Simulation summary

DFT (r2SCAN) run on Mg2IrGe2 (C2/m) finished: mass density = 7.16 g/cm^3, energy relative to the most stable decomposition products = 27 meV/atom, cohesive energy (E_coh) = 4.06 eV atom⁻¹, electronic DOS g(EF) = 0.28 per eV per atom
DFT (r2SCAN) run on tetragonal DyMn2Ge2 (I4/mmm, no. 139) (remark: 4f moments left out) finished: largest atom-resolved magnetic moment = 3.53 μB, magnetisation μ0M = 0.00 T, magnitude of the spin polarization at the Fermi level = 0.00 %, magnetic energy difference ΔE = E_other − EFM (lowest-energy other order) = -55 meV per magnetic atom [experimental value: ordered moment = 10.2 μB (for Dy, neutron diffraction)]